First-principles data

| crystal | space group | theory | result | experiment |
|---|---|---|---|---|
| Sr4CrOsTc2O12 | P4/m | r2SCAN+U | largest atom-resolved magnetic moment 2.29 μB; magnetization 0.00 T | - |
| RbFe2Cl7 | P21 | GGA-PBE | largest atom-resolved magnetic moment 3.57 μB; magnetization 0.00 T; magnetic energy difference ΔE = E_other − EFM (lowest-energy other order) -60 meV per magnetic atom | - |
| ThCr2Si2-type GdIr2Si2 | - | r²SCAN | largest atom-resolved magnetic moment 7.11 μB; magnetization 0.00 T; unsigned degree of spin polarisation at EF 0.0 %; magnetic energy difference ΔE = E_other − EFM (lowest-energy other order) -28 meV per magnetic atom | - |
| Eu7O7Br4 | R3m | GGA-PBE | largest atom-resolved magnetic moment 6.34 μB; magnetization 0.56 T; unsigned degree of spin polarisation at EF 55 % | - |
| KMnWBr6 | P2221 | r2SCAN+U+rVV10 | largest atom-resolved magnetic moment 4.52 μB; magnetization 0.00 T; magnetic energy difference ΔE = E_other − EFM (lowest-energy other order) -117 meV per magnetic atom | - |
| Fe2(OH)3Br | Pm | r2SCAN+rVV10 | largest atom-resolved magnetic moment 3.43 μB; magnetization 0.00 T; magnetic energy difference ΔE = E_other − EFM (lowest-energy other order) -3 meV per magnetic atom | - |
| Na2MnRhP2 | P4/nmm | r²SCAN | largest atom-resolved magnetic moment 3.74 μB; magnetization 0.00 T; unsigned degree of spin polarisation at EF 0.0 %; magnetic energy difference ΔE = E_other − EFM (lowest-energy other order) -494 meV per magnetic atom | - |
| VMoO5 | P4/n | r2SCAN+U+rVV10 | largest atom-resolved magnetic moment 0.69 μB; magnetic energy difference ΔE = E_other − EFM (lowest-energy other order) -3 meV per magnetic atom | ordered moment = 0.41 μB (for V, 2 K, neutron powder diffraction) |
| Ba2FeWO6 | Fm-3m | r²SCAN | largest atom-resolved magnetic moment 3.63 μB; magnetization 0.35 T; unsigned degree of spin polarisation at EF 100 %; magnetic energy difference ΔE = E_other − EFM (lowest-energy other order) 30 meV per magnetic atom | Ba2FeWO6 (I4/m): ordered moment = 3.49 μB (for Fe, 10 K, neutron powder diffraction) |
| LiFeF3 | P-1 | GGA-PBE | largest atom-resolved magnetic moment 3.42 μB; magnetization 0.00 T; magnetic energy difference ΔE = E_other − EFM (lowest-energy other order) -1.5 meV per magnetic atom | - |
| Ag2Mn3F12 | P-4m2 | GGA-PBE | largest atom-resolved magnetic moment 3.69 μB; magnetization 0.52 T; unsigned degree of spin polarisation at EF 100 %; magnetic energy difference ΔE = E_other − EFM (lowest-energy other order) 32 meV per magnetic atom | - |
| MnSb2Te4 | R-3m | r²SCAN | largest atom-resolved magnetic moment 4.45 μB; magnetization 0.00 T; magnetic energy difference ΔE = E_other − EFM (lowest-energy other order) -3 meV per magnetic atom | - |
| Lu2Co3OsSi4 | P-4m2 | r²SCAN | largest atom-resolved magnetic moment 0.59 μB; magnetization 0.00 T; unsigned degree of spin polarisation at EF 0.0 %; magnetic energy difference ΔE = E_other − EFM (lowest-energy other order) -6 meV per magnetic atom | - |
| wolframite-type MnMoO4 | - | HSE | largest atom-resolved magnetic moment 4.15 μB; magnetization 0.00 T; magnetic energy difference ΔE = E_other − EFM (lowest-energy other order) -14 meV per magnetic atom | - |
| Li2VSiO5 | P4/nmm | GGA-PBE | largest atom-resolved magnetic moment 0.66 μB; magnetization 0.00 T; magnetic energy difference ΔE = E_other − EFM (lowest-energy other order) -2 meV per magnetic atom | ordered moment = 0.55 μB (powder, for V, 1.5 K, polarised neutron diffraction) |
| NaMnF4 | P-1 | GGA-PBE | largest atom-resolved magnetic moment 3.18 μB; magnetization 0.54 T; magnetic energy difference ΔE = E_other − EFM (lowest-energy other order) 9 meV per magnetic atom | NaMnF4 (phase not stated): ordered moment = 3.52 μB (for Mn, 4 K, neutron powder diffraction) |
| LiMn3O2F3 | P-4m2 | r2SCAN+U | largest atom-resolved magnetic moment 4.13 μB; magnetization 0.00 T; magnetic energy difference ΔE = E_other − EFM (lowest-energy other order) -110 meV per magnetic atom | - |
| Cu4Sc5O10 | C2/m | GGA-PBE | largest atom-resolved magnetic moment 0.19 μB; magnetization 0.04 T; unsigned degree of spin polarisation at EF 98 %; magnetic energy difference ΔE = E_other − EFM (lowest-energy other order) 3 meV per magnetic atom | - |
| Ca3EuN2I2 | Pm | r²SCAN | largest atom-resolved magnetic moment 6.67 μB; magnetization 0.44 T; magnetic energy difference ΔE = E_other − EFM (lowest-energy other order) 1 meV per magnetic atom | - |
| GdNiPb | Pnma | r²SCAN | largest atom-resolved magnetic moment 7.11 μB; magnetization 0.00 T; unsigned degree of spin polarisation at EF 0.0 %; magnetic energy difference ΔE = E_other − EFM (lowest-energy other order) -7 meV per magnetic atom | - |
| MoMnP | P21/m | r²SCAN | largest atom-resolved magnetic moment 3.46 μB; magnetization 0.00 T; unsigned degree of spin polarisation at EF 0.0 %; magnetic energy difference ΔE = E_other − EFM (lowest-energy other order) -38 meV per magnetic atom | - |
| CeScPt4 | F-43m | r²SCAN | largest atom-resolved magnetic moment 0.84 μB; unsigned degree of spin polarisation at EF 0.0 % | - |
| Li2MnTeO6 | R3 | r2SCAN+U | largest atom-resolved magnetic moment 2.61 μB; magnetization 0.00 T; magnetic energy difference ΔE = E_other − EFM (lowest-energy other order) -1 meV per magnetic atom | - |
| MnFeCo2 | Fm-3m | GGA-PBE | largest atom-resolved magnetic moment 2.93 μB; magnetization 2.24 T; unsigned degree of spin polarisation at EF 63 %; magnetic energy difference ΔE = E_other − EFM (lowest-energy other order) 167 meV per magnetic atom | - |
| Mn(CN)2 | P42nm | r²SCAN | largest atom-resolved magnetic moment 3.82 μB; magnetization 0.00 T; magnetic energy difference ΔE = E_other − EFM (lowest-energy other order) -84 meV per magnetic atom | - |
| rhombohedral GdCr3(BO3)4 | - | r2SCAN+U | largest atom-resolved magnetic moment 6.90 μB; magnetization 0.95 T; magnetic energy difference ΔE = E_other − EFM (lowest-energy other order) 2 meV per magnetic atom | - |
| RbGd3O4F2 | P21/m | HSE | largest atom-resolved magnetic moment 6.89 μB; magnetization 0.00 T; magnetic energy difference ΔE = E_other − EFM (lowest-energy other order) -2 meV per magnetic atom | - |
| SrNi5 | P6/mmm | r²SCAN | largest atom-resolved magnetic moment 0.63 μB; magnetization 0.36 T; unsigned degree of spin polarisation at EF 71 %; magnetic energy difference ΔE = E_other − EFM (lowest-energy other order) 34 meV per magnetic atom | - |
| CuCr2O7 | P21 | r2SCAN+U | largest atom-resolved magnetic moment 0.67 μB; magnetization 0.09 T; magnetic energy difference ΔE = E_other − EFM (lowest-energy other order) 2 meV per magnetic atom | - |
| Ag(BF4)F | P4/n | r²SCAN | largest atom-resolved magnetic moment 0.39 μB; magnetization 0.00 T; magnetic energy difference ΔE = E_other − EFM (lowest-energy other order) -34 meV per magnetic atom | - |
| K3BaRhO5 | P1 | r²SCAN | largest atom-resolved magnetic moment 0.89 μB; magnetization 0.00 T; magnetic energy difference ΔE = E_other − EFM (lowest-energy other order) -4 meV per magnetic atom | - |
| Sr2CrCl6 | P-1 | r2SCAN+rVV10 | largest atom-resolved magnetic moment 3.41 μB; magnetization 0.00 T; magnetic energy difference ΔE = E_other − EFM (lowest-energy other order) -4.7 meV per magnetic atom | - |